DFT results

Crystal	Symmetry	observed	Theory	Result
C7H8N2O4S	P-1	-	r²SCAN+rVV10	hole mass (at 12° from [101]) 6.0 m_e; hole mass (at 18° from a) 14 m_e
Ba3Mg7In2	No. 10	-	r2SCAN meta-GGA	volume 33 Å³ per atom
YBiO3	No. 15	YBiO3 (defective fluorite-type cubic, Fm-3m): smallest direct gap 3.6 eV (film, spectroscopic ellipsometry and optical transmission)	HSE06 hybrid DFT	calculated band gap 4.2 eV
Ba2BiSb2	No. 71	-	r²SCAN+rVV10	colour CIELAB (L*) 74; colour CIELAB (a*) 2; colour CIELAB (b*) -2; colour CIELAB (C*) 2
C11H11CuNO7	No. 2	-	HSE06 hybrid DFT	sizes of the largest moments within atomic spheres (Cu) 0.77 μB
Ba3UZrS6	No. 167	-	r²SCAN+rVV10	electrons per atom (filled shells, Ba 5p) 6.0; band centre from the valence band top (filled shells, Ba 5p) -13.96 eV; electrons per atom (filled shells, U 6d) 2.3; electrons per atom (filled shells, U 5f) 3.1; band centre from the valence band top (filled shells, U 5f) -0.60 eV; electrons per atom (filled shells, Zr 4d) 2.8
MgSn2F6	No. 14	-	r2SCAN meta-GGA	nearest neighbours (Mg–F) 1.97 Å; nearest neighbours (Sn–F) 2.07 Å
SrYRh2Zn	No. 44	-	r2SCAN meta-GGA	elastic constant (C44) 21.2 GPa; elastic constant (C55) 27.8 GPa; elastic constant (C66) 43.1 GPa
Zr2RhZn2In6	No. 123	-	r2SCAN meta-GGA	electrons per atom (filled shells, Zr 4d) 3.5; band centre from the Fermi level (filled shells, Zr 4d) -2.05 eV; electrons per atom (filled shells, Rh 4d) 8.5; band centre from the Fermi level (filled shells, Rh 4d) -2.79 eV; electrons per atom (filled shells, Zn 3d) 9.9; band centre from the Fermi level (filled shells, Zn 3d) -7.58 eV
La3Al5O12 garnet	-	-	r²SCAN shifted to the HSE06 gap	onset of direct absorption at 10 per μm 7.21 eV; direct absorption at 589 nm 0.00 per μm; efficiency of an ideal solar cell 0.5 μm thick by direct absorption 0.0 %
BaSrZn2O2Te2	No. 156	-	r2SCAN meta-GGA	field gradient Vzz (Ba) 12.4 ×10²¹ V/m²; field gradient's asymmetry (Ba) 0.00; quadrupole coupling size (Ba) 70.9 MHz; highest NQR line (Ba) 35.5 MHz; field gradient Vzz (Sr) 9.16 ×10²¹ V/m²; field gradient's asymmetry (Sr) 0.00
YbMn6Ge6	Amm2	-	r2SCAN meta-GGA	net moment 0.0 μB per atom
Ti3Te	No. 11	-	r2SCAN meta-GGA	mean Bader charge (Ti) 0.48 e; mean Bader charge (Te) -1.44 e
GaV2O6	No. 102	-	r²SCAN+U	distance to the next valence band of its spin 0.00 eV
PtAgSb6	No. 12	-	r²SCAN+rVV10	states at the Fermi level 0.43 per eV per atom
Mn6TaO12	No. 148	-	HSE06 hybrid DFT	sizes of the largest moments within atomic spheres (Mn) 3.32 μB